Relaxed structures from a DFT study of Mo on Pb's site in Pb2ZrTiO6 (R3m)

They can include metastable forms and reference structures, such as a clean host or a free molecule. Learned potentials proposed many of the starting structures, and made any amorphous part.

A periodic cell (MoO36Pb11Ti6Zr6, charge +1, net moment 3 μB), relaxed in HSE06 with forces of up to 0.10 eV/Å left:
60
Lattice="5.7339 -6.621 -4.7477 -2.867 8.2762 -4.7477 5.7339 6.621 4.7477" pbc="T T T"
O 4.214 2.429 -7.655
Pb 2.768 4.857 -7.197
Ti 2.877 1.623 -6.239
O 4.34 0.923 -5.364
O 2.802 3.343 -5.4
O 7.259 5.897 -5.358
O 5.566 -1.66 -5.292
O 1.506 5.928 -5.32
O 4.45 5.66 -5.184
Pb 3.002 -1.566 -4.824
Pb 5.607 3.256 -4.845
Pb 2.899 8.062 -4.71
Zr 5.897 -0.093 -3.938
Zr 8.516 4.989 -3.874
Zr 2.81 4.81 -3.828
O 4.106 -0.53 -2.978
O 3.084 -3.152 -2.857
O 4.089 3.517 -2.886
O 1.18 4.189 -2.864
O 6.887 4.172 -2.929
O 3.022 6.578 -2.85
O 1.468 8.875 -2.92
O 4.219 9.066 -2.855
O 7.212 9.052 -2.899
O 7.213 -1.031 -2.799
O 5.756 1.634 -2.773
O 8.588 6.712 -2.847
Pb 8.863 1.646 -2.472
Pb -0.001 6.666 -2.483
Pb 5.685 6.806 -2.452
Mo 3.83 1.431 -2.155
Ti 2.822 -1.687 -1.52
Ti 8.548 -1.681 -1.454
Ti 0.087 3.273 -1.464
Ti 5.869 3.401 -1.486
Ti 2.88 8.323 -1.483
O 2.942 0.159 -0.764
O 10.051 2.416 -0.568
O 5.582 5.016 -0.626
O 1.469 7.404 -0.562
O 7.204 7.423 -0.55
O 2.777 9.948 -0.607
O 8.576 -0.021 -0.536
O 4.336 2.541 -0.498
O 1.389 2.598 -0.453
O 7.197 2.658 -0.52
O 4.31 7.563 -0.545
O 4.415 12.442 -0.486
Pb 11.375 0.027 -0.03
Pb 3.059 4.925 -0.042
Pb 5.6 9.938 0.015
Zr 2.86 1.644 0.86
Zr 8.571 1.701 0.856
Zr 5.833 6.644 0.899
O 4.217 5.801 1.825
O 4.2 10.612 1.844
O 3.049 3.354 1.927
O 7.176 5.585 1.89
O 5.671 8.376 1.911
Pb 5.582 3.405 2.268

A periodic cell (MoO36Pb11Ti6Zr6, charge -1, net moment 3 μB), relaxed in HSE06 with forces of up to 0.27 eV/Å left:
60
Lattice="5.7339 -6.621 -4.7477 -2.867 8.2762 -4.7477 5.7339 6.621 4.7477" pbc="T T T"
O 4.214 2.517 -7.617
Ti 2.833 1.649 -6.221
O 4.342 0.905 -5.364
O 5.564 -1.645 -5.347
O 2.932 3.331 -5.326
O 1.418 5.842 -5.29
O 4.317 5.819 -5.306
O 7.162 5.838 -5.341
Pb 5.6 3.347 -4.814
Pb 3.167 8.052 -4.741
Zr 5.775 -0.037 -3.964
Zr 2.783 4.87 -3.874
Zr 8.538 5.016 -3.902
O 4.133 -0.857 -2.924
O 7.16 -0.907 -2.864
O 5.681 1.789 -2.9
O 4.391 4.162 -2.909
O 2.967 6.657 -2.875
O 8.7 6.745 -2.877
O 4.218 9.079 -2.856
O 7.269 9.064 -2.852
O 1.26 4.118 -2.834
O 7.056 4.168 -2.846
O 1.471 8.973 -2.848
Pb 5.983 -3.361 -2.506
Pb 8.792 1.71 -2.485
Pb -0.072 6.716 -2.487
Pb 5.573 6.475 -2.438
Mo 4.024 0.961 -1.82
Ti 8.661 -1.655 -1.549
Ti 2.927 -1.641 -1.547
Ti 0.08 3.294 -1.505
Ti 5.749 3.279 -1.538
Ti 2.839 8.312 -1.492
O 8.534 0.002 -0.573
O 9.931 2.537 -0.581
O 5.626 5.024 -0.575
O 1.456 7.385 -0.587
O 4.28 7.474 -0.558
O 4.321 12.286 -0.589
O 2.687 -0.028 -0.486
O 7.095 2.543 -0.539
O 4.242 2.634 -0.514
O 7.216 7.45 -0.524
O 2.846 9.886 -0.54
O 1.268 2.538 -0.412
Pb 8.676 4.815 -0.146
Pb 3.021 5.005 -0.073
Pb 0.12 0.086 -0.013
Pb 5.554 10.013 -0.041
Zr 2.947 1.653 0.836
Zr 8.654 1.623 0.878
Zr 5.825 6.666 0.871
O 8.545 3.39 1.848
O 4.166 5.788 1.835
O 4.274 10.67 1.828
O 2.785 3.407 1.908
O 7.124 5.629 1.931
O 5.582 8.364 1.935
Pb 5.951 3.415 2.241

A periodic cell (MoO36Pb11Ti6Zr6, charge -2, net moment 2 μB), relaxed in HSE06 with forces of up to 0.14 eV/Å left:
60
Lattice="5.7339 -6.621 -4.7477 -2.867 8.2762 -4.7477 5.7339 6.621 4.7477" pbc="T T T"
O 4.228 2.547 -7.595
Ti 2.829 1.654 -6.204
O 4.317 0.892 -5.371
O 5.57 -1.625 -5.35
O 2.871 3.335 -5.322
O 4.4 5.725 -5.315
O 7.201 5.833 -5.344
O 1.457 5.933 -5.262
Pb 5.638 3.375 -4.832
Zr 5.779 -0.022 -3.937
Zr 2.794 4.933 -3.862
Zr 8.553 4.996 -3.891
O 4.093 -0.824 -2.964
O 5.645 1.811 -2.934
O 4.407 4.178 -2.934
O 8.701 6.751 -2.893
O 1.519 8.953 -2.919
O 7.278 9.072 -2.878
O 7.139 -0.879 -2.794
O 1.269 4.114 -2.845
O 7.061 4.164 -2.83
O 2.967 6.584 -2.68
O 4.272 9.156 -2.673
Pb 6.023 -3.426 -2.525
Pb 8.853 1.672 -2.498
Pb 5.52 6.457 -2.465
Pb -0.045 6.716 -2.45
Mo 3.984 0.986 -1.859
Ti 2.936 -1.608 -1.566
Ti 5.722 3.246 -1.559
Ti 8.674 -1.66 -1.537
Ti 0.078 3.296 -1.507
Ti 2.873 8.299 -1.483
O 8.678 -0.001 -0.602
O 9.912 2.573 -0.58
O 4.162 2.682 -0.575
O 5.585 5.031 -0.595
O 1.404 7.438 -0.564
O 4.357 12.244 -0.593
O 2.613 0.001 -0.545
O 7.036 2.484 -0.507
O 4.267 7.521 -0.475
O 7.195 7.46 -0.528
O 2.766 9.9 -0.518
O 1.247 2.559 -0.391
Pb 5.914 -0.146 -0.149
Pb 8.71 4.791 -0.142
Pb 3.049 4.966 -0.106
Pb 5.595 10.007 -0.068
Pb 0.07 0.056 -0.005
Zr 2.957 1.633 0.801
Zr 8.608 1.596 0.886
Zr 5.831 6.641 0.871
O 8.597 3.391 1.832
O 4.172 5.767 1.813
O 4.292 10.65 1.823
O 2.807 3.401 1.873
O 7.118 5.589 1.921
O 5.59 8.335 1.971
Pb 5.959 3.366 2.27

A periodic cell (MoO36Pb11Ti6Zr6, charge -3, net moment 1 μB), relaxed in HSE06 with forces of up to 0.15 eV/Å left:
60
Lattice="5.7339 -6.621 -4.7477 -2.867 8.2762 -4.7477 5.7339 6.621 4.7477" pbc="T T T"
O 4.212 2.532 -7.582
Ti 2.849 1.63 -6.219
O 5.572 -1.631 -5.371
O 4.311 0.868 -5.412
O 2.908 3.326 -5.315
O 4.339 5.811 -5.295
O 7.158 5.79 -5.327
O 1.39 5.794 -5.241
Pb -0.078 3.567 -4.903
Pb 5.701 3.307 -4.826
Zr 5.819 -0.054 -3.973
Zr 2.83 4.945 -3.871
Zr 8.559 4.995 -3.895
O 4.113 -0.785 -3.021
O 5.59 1.763 -3.015
O 4.437 4.208 -2.915
O 8.624 6.759 -2.897
O 1.529 8.996 -2.911
O 7.296 9.131 -2.877
O 7.18 -0.836 -2.799
O 1.308 4.084 -2.825
O 7.073 4.164 -2.823
O 2.915 6.615 -2.739
O 4.305 9.182 -2.558
Pb 5.989 -3.478 -2.506
Pb 8.874 1.696 -2.521
Pb 5.617 6.358 -2.469
Pb 0.065 6.73 -2.464
Mo 3.973 0.969 -1.868
Ti 2.94 -1.619 -1.596
Ti 5.726 3.215 -1.555
Ti 8.657 -1.665 -1.528
Ti 0.089 3.293 -1.535
Ti 2.925 8.336 -1.48
O 8.74 0 -0.606
O 9.877 2.604 -0.582
O 4.05 2.651 -0.577
O 1.371 7.422 -0.62
O 4.294 12.209 -0.58
O 2.602 0.085 -0.528
O 7.034 2.395 -0.459
O 5.569 5.048 -0.543
O 7.187 7.476 -0.517
O 4.206 7.46 -0.432
O 2.703 9.843 -0.448
O 1.177 2.549 -0.345
Pb 5.957 -0.058 -0.15
Pb 8.754 4.771 -0.174
Pb 3.1 4.98 -0.115
Pb 0.095 0.079 -0.032
Zr 2.934 1.657 0.844
Zr 8.592 1.582 0.876
Zr 5.829 6.674 0.86
O 8.592 3.393 1.792
O 4.207 5.703 1.832
O 4.315 10.657 1.812
O 2.766 3.401 1.915
O 7.096 5.593 1.941
O 5.575 8.305 2.037
Pb 5.947 3.471 2.229

A periodic cell (MoO36Pb11Ti6Zr6, charge -4), relaxed in HSE06 with forces of up to 0.15 eV/Å left:
60
Lattice="5.7339 -6.621 -4.7477 -2.867 8.2762 -4.7477 5.7339 6.621 4.7477" pbc="T T T"
O 4.208 2.548 -7.621
Ti 2.857 1.628 -6.218
O 4.326 0.886 -5.4
O 5.598 -1.631 -5.327
O 2.909 3.324 -5.327
O 1.336 5.728 -5.258
O 4.353 5.809 -5.321
O 7.175 5.778 -5.329
Pb 5.712 3.311 -4.909
Pb -0.058 3.598 -4.944
Zr 2.833 4.979 -3.886
Zr 8.564 4.985 -3.876
Zr 5.768 -0.033 -3.845
O 5.557 1.879 -3.052
O 4.006 -0.811 -3.05
O 4.427 4.253 -2.933
O 8.617 6.756 -2.887
O 7.26 9.119 -2.879
O 7.245 -0.868 -2.841
O 1.323 4.092 -2.821
O 7.057 4.175 -2.808
O 1.473 9.017 -2.769
O 2.875 6.629 -2.721
Pb 6.045 -3.541 -2.579
Pb 8.93 1.695 -2.53
Pb 5.613 6.308 -2.468
O 4.309 9.227 -2.462
Pb 0.089 6.708 -2.369
Mo 4.056 0.931 -1.792
Ti 8.669 -1.68 -1.553
Ti 3.001 -1.55 -1.578
Ti 5.674 3.152 -1.563
Ti 0.097 3.317 -1.516
Ti 2.909 8.335 -1.45
O 8.811 -0.003 -0.653
O 2.533 0.028 -0.577
O 9.889 2.596 -0.573
O 4.032 2.752 -0.65
O 5.596 5.017 -0.569
O 4.309 12.22 -0.584
O 7.063 2.522 -0.48
O 1.369 7.425 -0.538
O 7.202 7.471 -0.517
O 1.204 2.541 -0.361
O 4.203 7.435 -0.415
O 2.694 9.837 -0.381
Pb 5.937 0.035 -0.253
Pb 8.679 4.697 -0.18
Pb 3.038 5.013 -0.104
Pb 0.068 0.073 -0.036
Zr 3.012 1.601 0.777
Zr 5.833 6.663 0.844
Zr 8.539 1.535 0.88
O 8.572 3.37 1.798
O 4.239 5.679 1.812
O 4.322 10.663 1.842
O 2.78 3.375 1.876
O 7.085 5.574 1.933
O 5.578 8.282 2.044
Pb 5.963 3.492 2.243

A periodic cell (MoO36Pb11Ti6Zr6, charge -4), relaxed in HSE06 with forces of up to 0.14 eV/Å left:
60
Lattice="5.7339 -6.621 -4.7477 -2.867 8.2762 -4.7477 5.7339 6.621 4.7477" pbc="T T T"
O 4.21 2.555 -7.619
Ti 2.854 1.63 -6.213
O 4.323 0.887 -5.405
O 5.591 -1.628 -5.335
O 2.919 3.33 -5.323
O 1.353 5.753 -5.255
O 4.349 5.815 -5.319
O 7.173 5.776 -5.336
Pb 5.724 3.289 -4.883
Pb -0.056 3.586 -4.927
Zr 2.827 4.984 -3.889
Zr 8.567 4.994 -3.883
Zr 5.777 -0.04 -3.842
O 4.017 -0.805 -3.052
O 5.548 1.857 -3.052
O 4.433 4.271 -2.932
O 8.623 6.766 -2.891
O 7.269 9.125 -2.869
O 7.244 -0.869 -2.832
O 1.316 4.09 -2.827
O 7.062 4.196 -2.82
O 1.486 9.024 -2.776
O 2.875 6.637 -2.733
Pb 6.048 -3.529 -2.576
Pb 8.91 1.688 -2.525
Pb 5.617 6.326 -2.492
O 4.305 9.212 -2.479
Pb 0.105 6.71 -2.364
Mo 4.03 0.937 -1.812
Ti 2.948 -1.609 -1.599
Ti 5.701 3.215 -1.573
Ti 8.669 -1.677 -1.548
Ti 0.094 3.312 -1.516
Ti 2.914 8.334 -1.448
O 2.543 0.04 -0.571
O 8.799 -0.008 -0.638
O 9.885 2.599 -0.571
O 4.031 2.726 -0.631
O 5.588 5.057 -0.562
O 4.294 12.199 -0.581
O 7.046 2.447 -0.477
O 1.367 7.425 -0.542
O 7.206 7.485 -0.501
O 1.202 2.55 -0.365
O 4.205 7.452 -0.407
O 2.703 9.834 -0.385
Pb 5.961 0.009 -0.236
Pb 8.71 4.711 -0.168
Pb 3.042 4.985 -0.102
Pb 0.091 0.082 -0.034
Zr 3.016 1.596 0.776
Zr 5.826 6.666 0.848
Zr 8.552 1.534 0.876
O 8.561 3.364 1.782
O 4.226 5.683 1.816
O 4.319 10.663 1.837
O 2.781 3.376 1.879
O 7.064 5.559 1.933
O 5.573 8.295 2.043
Pb 5.944 3.475 2.223

A periodic cell (MoO36Pb11Ti6Zr6, charge +2), relaxed in HSE06:
60
Lattice="5.7339 -6.621 -4.7477 -2.867 8.2762 -4.7477 5.7339 6.621 4.7477" pbc="T T T"
O 4.244 2.287 -7.613
Ti 2.948 1.662 -6.244
O 2.703 3.3 -5.366
O 5.658 -1.715 -5.307
O 4.231 0.757 -5.272
Pb 3.242 -1.677 -5.159
O 4.296 5.833 -5.227
O 7.178 5.918 -5.23
O 1.379 5.967 -5.151
Pb 5.92 3.166 -4.732
Pb 8.547 8.15 -4.714
Zr 2.896 4.993 -3.96
Zr 8.696 4.918 -3.898
Zr 5.692 0.034 -3.788
O 1.426 8.888 -2.97
O 4.269 -1.184 -2.871
O 7.191 -0.997 -2.86
O 7.195 8.872 -2.923
O 2.662 1.213 -2.845
O 5.805 1.73 -2.784
O 1.373 3.985 -2.829
O 6.974 4.134 -2.812
O 8.497 6.595 -2.753
O 4.183 8.942 -2.814
O 4.123 3.901 -2.698
O 2.79 6.598 -2.738
Pb 5.849 -3.092 -2.602
Pb 8.91 1.632 -2.589
Pb 5.961 6.552 -2.477
O 5.786 11.317 -2.507
Pb 0.176 6.66 -2.444
Mo 2.692 2.626 -1.988
Ti 2.897 -2.028 -1.681
Ti 8.626 -1.644 -1.451
Ti 0.054 3.254 -1.549
Ti 5.83 3.307 -1.454
Ti 2.925 8.263 -1.524
O 8.545 0.003 -0.584
O 4.139 2.441 -0.559
O 7.045 7.498 -0.571
O 9.962 2.511 -0.452
O 5.627 4.961 -0.512
O 1.346 7.447 -0.519
O 2.691 9.906 -0.543
O 1.398 2.437 -0.396
O 4.145 7.449 -0.404
O 4.325 12.452 -0.431
O 7.004 2.509 -0.343
Pb 5.953 9.689 -0.257
Pb 3.038 5.348 -0.061
Pb 5.781 -0.013 -0.023
Zr 8.614 1.561 0.798
Zr 2.86 1.789 1.025
Zr 5.979 6.554 0.956
O 4.243 5.729 1.89
O 7.2 5.417 1.993
O 5.557 8.277 1.981
O 4.252 10.616 2.026
O 2.917 3.335 2.114
Pb 5.699 3.428 2.28

A periodic cell (MoO36Pb11Ti6Zr6), relaxed in HSE06:
60
Lattice="5.7339 -6.621 -4.7477 -2.867 8.2762 -4.7477 5.7339 6.621 4.7477" pbc="T T T"
O 4.222 2.403 -7.616
Pb 2.713 4.782 -7.237
Ti 2.867 1.615 -6.22
O 4.317 0.903 -5.354
O 2.784 3.346 -5.38
O 7.301 5.945 -5.359
O 5.519 -1.666 -5.281
O 1.542 5.982 -5.298
O -1.275 5.879 -5.229
O 4.503 5.667 -5.103
Pb 2.976 -1.697 -4.862
Pb 5.696 3.262 -4.916
Pb 2.865 8.105 -4.85
Zr 5.916 -0.118 -3.963
Zr 8.503 4.968 -3.882
Zr 2.812 4.838 -3.835
O 5.862 1.723 -2.979
O 1.47 8.858 -2.965
O 3.125 -3.114 -2.88
O 4.19 -0.407 -2.867
O 1.181 4.196 -2.855
O 6.879 4.244 -2.948
O 8.565 6.718 -2.853
O 7.257 9.128 -2.906
O 4.065 3.524 -2.829
O 4.218 9.101 -2.793
O 7.188 -0.99 -2.719
O 3.067 6.507 -2.711
Pb 8.862 1.604 -2.478
Pb 5.708 6.611 -2.466
Pb -0.03 6.688 -2.504
Mo 4.025 1.499 -2.074
Ti 5.753 3.194 -1.57
Ti 8.541 -1.709 -1.471
Ti 2.83 -1.633 -1.528
Ti 0.074 3.261 -1.47
Ti 2.905 8.287 -1.515
O 2.983 0.236 -0.769
O 10.012 2.475 -0.58
O 5.513 5.064 -0.647
O 1.451 7.396 -0.605
O 7.172 7.444 -0.558
O 2.706 9.968 -0.628
O 8.65 -0.007 -0.523
O 7.164 2.57 -0.503
O 4.269 7.607 -0.469
O 1.336 2.601 -0.41
O 4.229 2.636 -0.396
Pb 3.163 4.967 -0.183
Pb 11.314 -0.019 -0.033
Pb 5.618 9.885 0.022
Zr 8.531 1.657 0.849
Zr 2.819 1.649 0.876
Zr 5.842 6.609 0.882
O 4.214 5.787 1.82
O 4.2 10.61 1.833
O 7.21 5.586 1.88
O 5.661 8.362 1.917
O 3.025 3.317 2.042
Pb 5.549 3.355 2.253

A periodic cell (MoO36Pb11Ti6Zr6, net moment 2 μB), relaxed in HSE06 with forces of up to 0.10 eV/Å left:
60
Lattice="5.7339 -6.621 -4.7477 -2.867 8.2762 -4.7477 5.7339 6.621 4.7477" pbc="T T T"
O 4.222 2.402 -7.623
Pb 2.703 4.785 -7.238
Ti 2.878 1.617 -6.235
O 4.326 0.903 -5.366
O 2.806 3.343 -5.384
O 7.295 5.945 -5.367
O 5.538 -1.664 -5.296
O 1.531 5.946 -5.291
O 4.479 5.695 -5.11
Pb 5.688 3.24 -4.893
Pb 3.011 -1.651 -4.826
Pb 2.886 8.003 -4.706
Zr 5.916 -0.119 -3.95
Zr 8.512 4.986 -3.892
Zr 2.814 4.79 -3.839
O 5.873 1.704 -2.951
O 6.875 4.271 -2.964
O 3.111 -3.126 -2.872
O 4.168 -0.483 -2.926
O 1.19 4.175 -2.854
O 8.553 6.732 -2.859
O 1.46 8.869 -2.949
O 7.256 9.138 -2.908
O 4.076 3.506 -2.841
O 3.033 6.563 -2.818
O 4.206 9.085 -2.819
O 7.212 -0.999 -2.748
Pb 8.843 1.605 -2.467
Pb -0.02 6.689 -2.494
Pb 5.75 6.651 -2.459
Mo 4.019 1.474 -2.072
Ti 5.803 3.273 -1.557
Ti 8.532 -1.71 -1.472
Ti 2.822 -1.641 -1.523
Ti 0.069 3.261 -1.468
Ti 2.893 8.303 -1.493
O 2.964 0.198 -0.763
O 10.012 2.472 -0.576
O 5.521 5.093 -0.649
O 1.45 7.394 -0.616
O 7.175 7.462 -0.56
O 2.713 9.966 -0.622
O 8.635 0 -0.529
O 7.19 2.598 -0.512
O 4.263 7.601 -0.488
O 4.445 12.484 -0.481
O 1.327 2.592 -0.401
O 4.24 2.652 -0.385
Pb 3.156 4.929 -0.14
Pb 11.324 -0.001 -0.041
Pb 5.605 9.902 0.023
Zr 8.526 1.673 0.846
Zr 2.824 1.654 0.86
Zr 5.842 6.614 0.885
O 4.218 5.776 1.81
O 4.201 10.617 1.829
O 7.198 5.593 1.893
O 5.658 8.368 1.916
O 3.016 3.317 2.039
Pb 5.532 3.364 2.245

A periodic cell (MoO36Pb11Ti6Zr6, charge +1, net moment 1 μB), relaxed in HSE06 with forces of up to 0.17 eV/Å left:
60
Lattice="5.7339 -6.621 -4.7477 -2.867 8.2762 -4.7477 5.7339 6.621 4.7477" pbc="T T T"
O 4.211 2.408 -7.635
Ti 2.872 1.623 -6.222
O 2.773 3.354 -5.4
O 7.284 5.928 -5.359
O 5.522 -1.675 -5.262
O 4.326 0.941 -5.326
O 1.533 5.96 -5.298
O -1.287 5.885 -5.222
O 4.491 5.656 -5.131
Pb 5.715 3.297 -4.957
Pb 2.986 -1.662 -4.858
Pb 2.888 8.039 -4.701
Zr 5.909 -0.113 -3.953
Zr 2.763 4.821 -3.873
Zr 8.505 4.985 -3.869
O 6.836 4.254 -2.965
O 3.129 -3.105 -2.88
O 4.171 -0.385 -2.874
O 5.867 1.692 -2.876
O 3.955 3.42 -2.854
O 1.152 4.221 -2.862
O 1.44 8.836 -2.919
O 7.235 9.106 -2.9
O 7.213 -1.021 -2.771
O 3.047 6.559 -2.826
O 8.564 6.715 -2.833
O 4.195 9.111 -2.823
Pb 5.59 -3.47 -2.499
Pb 8.863 1.615 -2.47
Pb 5.727 6.642 -2.455
Pb -0.038 6.682 -2.498
Mo 3.98 1.55 -2.124
Ti 8.538 -1.694 -1.463
Ti 2.825 -1.623 -1.526
Ti 5.812 3.239 -1.545
Ti 0.082 3.261 -1.471
Ti 2.887 8.3 -1.49
O 2.998 0.236 -0.782
O 5.524 5.027 -0.657
O 10.051 2.438 -0.568
O 1.476 7.37 -0.583
O 7.182 7.442 -0.551
O 2.705 9.959 -0.61
O 8.61 -0.016 -0.519
O 1.396 2.613 -0.459
O 7.209 2.624 -0.532
O 4.275 7.581 -0.501
O 4.35 2.509 -0.399
Pb 3.124 4.971 -0.091
Pb 11.32 -0.006 -0.039
Pb 5.593 9.894 0.012
Zr 2.824 1.634 0.865
Zr 8.549 1.675 0.862
Zr 5.85 6.615 0.876
O 4.223 5.793 1.825
O 7.206 5.595 1.891
O 5.671 8.366 1.902
O 4.177 10.602 1.851
O 3.051 3.319 1.997
Pb 5.571 3.39 2.253

A periodic cell (MoO36Pb11Ti6Zr6, charge +2), relaxed in HSE06 with forces of up to 0.17 eV/Å left:
60
Lattice="5.7339 -6.621 -4.7477 -2.867 8.2762 -4.7477 5.7339 6.621 4.7477" pbc="T T T"
O 3.026 -0.041 -7.275
O 4.381 2.33 -7.349
Ti 2.765 1.725 -6.676
O 5.734 -1.67 -5.265
O 2.716 3.162 -5.258
Pb 5.757 3.639 -5.329
O 4.297 5.695 -5.299
O 7.07 5.743 -5.141
O 1.263 5.665 -4.981
Zr 2.861 4.898 -3.955
Zr 8.591 5.085 -3.886
Zr 5.75 0.055 -3.764
O 3.759 1.102 -3.704
Mo 2.246 1.943 -3.714
O 7.347 8.965 -3.083
Pb 0.101 6.853 -2.975
O 7.243 -1.03 -2.9
O 1.628 3.695 -2.762
O 4.561 4.096 -2.838
O 1.507 8.891 -2.827
O 4.3 8.936 -2.772
Pb 5.796 -3.102 -2.685
O 0.41 1.541 -2.744
Pb 8.503 1.905 -2.664
O 2.905 6.486 -2.677
O 7.371 3.993 -2.647
Pb 5.359 6.691 -2.63
O 4.495 -1.11 -2.529
O 6.098 1.58 -2.51
Ti 2.896 -1.58 -1.643
Ti 5.647 3.309 -1.622
Ti -0.047 3.449 -1.554
Ti 8.622 -1.569 -1.526
Ti 2.775 8.368 -1.539
O 10.077 2.427 -0.656
O 8.457 -0.062 -0.554
Pb 0.158 0.374 -0.632
O 5.885 4.941 -0.527
O 4.209 7.324 -0.474
O 7.138 7.59 -0.507
O 2.805 9.863 -0.498
Pb 5.537 10.322 -0.493
O 4.281 12.31 -0.543
O 2.814 -0.152 -0.373
O 4.451 2.443 -0.432
O 7.237 2.604 -0.356
Pb 8.292 4.842 -0.445
Pb 2.677 5.267 -0.388
O 1.395 7.393 -0.436
Pb 5.726 0.227 -0.302
O 1.285 2.457 -0.262
Zr 2.885 1.758 0.7
Zr 5.685 6.603 0.74
Zr 8.576 1.685 0.797
O 4.513 10.659 1.835
O 7.3 5.581 1.904
O 4.346 5.647 2.017
O 2.991 3.196 2.112
O 8.742 3.224 2.097
Pb 5.675 3.545 2.134

A periodic cell (MoO36Pb11Ti6Zr6, charge +4), relaxed in DD-RSH-CAM:
60
Lattice="5.7339 -6.621 -4.7477 -2.867 8.2762 -4.7477 5.7339 6.621 4.7477" pbc="T T T"
O 4.102 2.425 -7.547
Pb 2.99 4.771 -7.156
Ti 2.916 1.55 -6.188
Pb 3.187 -1.621 -5.284
O 4.181 0.655 -5.315
O 2.746 3.262 -5.308
O 7.065 5.629 -5.301
O 4.305 5.658 -5.315
O 5.6 -1.739 -5.246
O 1.383 5.692 -5.214
Pb 5.866 3.506 -4.866
Pb 0.301 3.183 -4.816
Pb 3.097 8.082 -4.687
Zr 5.9 -0.127 -4.039
Zr 8.684 5.022 -3.959
Zr 2.988 4.791 -3.78
O 2.58 1.707 -2.996
O 7.283 -1.011 -2.9
O 2.764 6.612 -2.906
O 7.085 9.045 -2.911
O 5.438 1.523 -2.81
O 7.097 3.987 -2.825
O 1.251 4.162 -2.776
O 8.406 6.679 -2.829
O 1.464 8.983 -2.835
O 4.192 8.97 -2.844
O 4.11 -0.671 -2.745
O 4.466 4.071 -2.749
Pb 0.306 6.451 -2.592
Pb 5.905 6.907 -2.642
Pb 8.701 1.882 -2.491
Mo 3.789 1.09 -2.073
Ti 8.579 -1.616 -1.518
Ti 0.086 3.162 -1.533
Ti 5.865 3.482 -1.511
Ti 2.817 8.347 -1.524
Ti 2.975 -1.896 -1.418
O 2.887 0.025 -0.72
O 4.178 2.267 -0.672
O 7.082 2.398 -0.581
O 9.951 2.424 -0.553
O 1.395 7.37 -0.596
O 7.027 7.472 -0.578
O 4.287 12.512 -0.554
O 8.539 -0.152 -0.466
O 4.154 7.398 -0.511
O 2.762 9.865 -0.529
O 1.285 2.495 -0.385
O 5.745 4.843 -0.352
Pb 2.835 4.705 -0.084
Pb 11.253 0.13 -0.028
Zr 5.484 6.705 0.678
Zr 2.779 1.498 0.921
Zr 8.499 1.82 0.871
O 2.964 3.276 1.822
O 8.53 3.543 1.91
O 5.56 8.351 1.908
O 4.339 5.623 1.99
O 4.177 10.719 2.051
Pb 5.451 3.362 2.212

A periodic cell (MoO36Pb11Ti6Zr6, charge +3, net moment 1 μB), relaxed in DD-RSH-CAM with forces of up to 0.16 eV/Å left:
60
Lattice="5.7339 -6.621 -4.7477 -2.867 8.2762 -4.7477 5.7339 6.621 4.7477" pbc="T T T"
O 4.12 2.425 -7.581
Pb 3.036 4.771 -7.177
Ti 2.909 1.564 -6.214
O 5.603 -1.717 -5.262
O 4.174 0.672 -5.336
O 2.758 3.267 -5.327
O 7.062 5.628 -5.305
O 4.288 5.683 -5.322
Pb 3.205 -1.629 -5.218
O 1.384 5.679 -5.223
Pb 0.294 3.181 -4.815
Pb 5.845 3.446 -4.798
Pb 3.079 8.129 -4.699
Zr 5.875 -0.095 -3.973
Zr 8.668 5 -3.956
Zr 2.976 4.824 -3.79
O 2.502 1.715 -3.056
O 7.289 -0.993 -2.894
O 2.753 6.629 -2.906
O 8.406 6.691 -2.863
O 7.109 9.041 -2.915
O 4.121 -0.723 -2.781
O 5.498 1.574 -2.806
O 7.094 3.962 -2.83
O 4.462 4.103 -2.774
O 1.238 4.166 -2.794
O 1.477 9.006 -2.845
O 4.202 8.964 -2.843
Pb 5.9 6.879 -2.651
Pb 8.681 1.885 -2.481
Pb 0.263 6.454 -2.538
Mo 3.707 1.098 -2.133
Ti 8.584 -1.625 -1.511
Ti 0.068 3.175 -1.537
Ti 5.813 3.409 -1.488
Ti 2.799 8.334 -1.524
Ti 2.984 -1.886 -1.422
O 2.876 -0.011 -0.697
O 4.225 2.327 -0.659
O 7.104 2.398 -0.569
O 1.37 7.4 -0.589
O 7.018 7.459 -0.604
O 4.278 12.493 -0.565
O 8.55 -0.149 -0.469
O 9.947 2.454 -0.549
O 4.141 7.379 -0.522
O 2.77 9.854 -0.527
O 1.292 2.512 -0.409
O 5.729 4.828 -0.361
Pb 2.812 4.685 -0.107
Pb 11.302 0.096 -0.026
Zr 5.467 6.694 0.666
Zr 2.818 1.508 0.868
Zr 8.511 1.804 0.883
O 2.939 3.289 1.812
O 8.513 3.535 1.899
O 5.538 8.357 1.89
O 4.351 5.616 1.992
O 4.189 10.722 2.037
Pb 5.458 3.359 2.216
